Computed values

rSCAN gives TaV5C3 (space group R3) (on the lattice of TaNb5C3) a theoretical band-gap energy of 0.00 eV.

r2SCAN meta-GGA gives ordered In0.25Al0.75P0.75Sb0.25 (space group No. 25) (+3% biaxial strain in the (001) plane, other dimensions held) (remark: without LO-TO splitting) a highest-frequency Γ mode without LO–TO splitting of 400 cm⁻¹.

HSE06 hybrid DFT gives MgZn2In2Se6 (space group P1) (-1% biaxial strain in the (100) plane) a cell parameter a of 7.139 angstrom, a lattice parameter b of 7.052 angstrom, a c of 7.753 angstrom, a calculated density of 4.893 g/cm³, a mean distance to the closest neighbouring atom of 2.495 angstrom and a shortest bond length from Zn to its first coordination sphere of 2.390 angstrom.

r2SCAN0 predicts that Sr2CdTeO6 (space group No. 225) has a theoretical lowest direct band-gap energy E_dir of 4.508 eV. In the lab, Sr2CdTeO6 (P21/c) shows a band gap of 3.8 eV (powder, diffuse reflectance).

MACE-MPA-0 (machine-learned potential) gives Ti3RuZn2 (space group No. 123) an atomic volume of 15.2 Å³ per atom.

HISS gives Al4P2BiSb (space group No. 115) an atomic volume of 24.8 Å³ per atom.

PBEsol+DMFT predicts that TaRuFe4 (space group F-43m) has a largest persistent d-electron local moment in the paramagnet of 1.233 μ_B, a largest instantaneous d-shell magnetic moment of 2.129 μ_B and a m*/m_band of 2.751.

HISS+SOC gives K2Li4LaAcAs4 (space group No. 12) (-0.5% biaxial strain in the (001) plane) a theoretical band-gap energy of 1.59 eV.

Stillinger-Weber (force field) predicts that Hg3Zn3Se2S2Te2 (space group No. 8) has a S-wave velocity of the polycrystalline material of 1.918 km s⁻¹ and a Debye characteristic temperature from elastic data of 215.6 K.

optB86b-vdW gives MgHg2Sn2Se5 (space group No. 160) (remark: doubtful: it includes the strain energy of another functional's geometry) a heat of formation of -0.47 eV per atom.

sX-LDA gives ordered In0.5Ga0.5P0.75Sb0.25 (space group No. 35) an electron effective mass m* of 0.07 m_e.

r2SCAN+SOC predicts that Ca2PSb2 (space group No. 71) has an atomic volume of 26.2 Å³ per atom.

WC predicts that CoAuP (space group No. 129) has an average DOS within approximately ±0.2 eV of the Fermi level of 1.009 states/eV per atom.

DFT (PBEsol) predicts that ZrIr2In (space group Pmmm) has an electron-phonon resistivity at 300 K of 11.2 micro-ohm cm.

r2SCAN+D3(BJ)-ATM predicts that ordered Mg0.6Zn0.4S0.8Te0.2 (space group No. 1) has a hole eff. mass (directional harmonic avg.) of 0.674 m_e.

SCAN predicts that NbPt3 (space group No. 221) has a heat of formation of -0.65 eV per atom.

vdW-DF-C09 gives In3Al4Sb7 (space group No. 160) an electron effective mass m* of 0.04 m_e.

r2SCAN meta-GGA gives MgZn2S2Se (space group No. 119) (+1.5% shear strain between [110] and [001]) a mean distance to the closest neighbouring atom of 2.384 angstrom, a shortest bond length from Zn to its first coordination sphere of 2.359 angstrom and a maximum distance from Zn to its first-shell neighbors of 2.441 angstrom.

HISS gives BaScSiF (space group No. 129) (-1.5% biaxial strain in the (100) plane) (remark: doubtful: the k-points may have missed a band edge, or a crossing of bands) a theoretical band-gap energy of 1.57 eV.

PET-OMat-S (machine-learned potential) gives Ti2ZrVGe2 (space group No. 115) a VRH shear modulus G of 31.69 GPa, a VRH-averaged elastic modulus E of 87.49 GPa, a stiffness matrix element C11 of 137.7 GPa, a stiffness matrix element C12 of 135.4 GPa, a stiffness matrix element C13 of 74.08 GPa and a stiffness matrix element C33 of 260.9 GPa.

AM05 predicts that ScTa3Ag4 (space group No. 107) (remark: doubtful: it includes the strain energy of another functional's geometry) has a heat of formation of 0.15 eV per atom.

r2SCAN meta-GGA gives hexagonal delafossite YCuO2 (-1% biaxial strain in the (0001) plane) a strain energy per atom of 1.938 meV per atom and a mean biaxial stress (tension positive) of -2.054 GPa.

DFT (PBEsol) predicts that Ca3InO (space group Pm-3m) has a heat of formation of -1.46 eV per atom.

r2SCAN meta-GGA gives LaZrTaO6 (space group No. 163) an electron effective mass m* of 1.87 m_e.

DD-RSH-CAM gives pyrite-type SiN2 (+1.5% uniaxial strain along [110], other dimensions held) a theoretical lowest direct band-gap energy E_dir of 8.026 eV.

DFT (PBEsol) gives AgSiF6 (space group No. 2) a mean distance to the closest neighbouring atom of 1.750 angstrom, a cell parameter a of 4.856 angstrom, a c of 5.231 angstrom and a Si-site bond length averaged over the 6 nearest neighbours of 1.704 angstrom.

r2SCAN+D3(BJ)-ATM gives La3O4I (space group No. 123) an atomic volume of 20.8 Å³ per atom.

PET-OMAD-S (machine-learned potential) predicts that orthorhombic iron(II) disulfide (at 2 GPa) has a B0 of 170 GPa. Measurements on FeS2 (marcasite, Pnnm) at ambient pressure find a bulk modulus of 146.5 GPa (298 K, DAC XRD compression).

DFT-LDA gives NaLuO2 (space group P63/mmc) (-2% uniaxial strain along [1-100]) a theoretical lowest direct band-gap energy E_dir of 3.381 eV.

PET-MAD-S 1.6+D3(BJ) (machine-learned potential) predicts that SiCl4 (tetrachlorosilane) (space group No. 121) has a lowest Γ-point phonon frequency excluding acoustic modes (imaginary reported as negative) of 58.85 cm⁻¹.

vdW-DF2 gives ZnInAlSeTe3 (space group No. 1) (remark: without LO-TO splitting) a highest-frequency Γ mode without LO–TO splitting of 296 cm⁻¹.

SevenNet-0 (machine-learned potential) gives RuRh4Al5 (space group No. 123) an atomic volume of 13.6 Å³ per atom.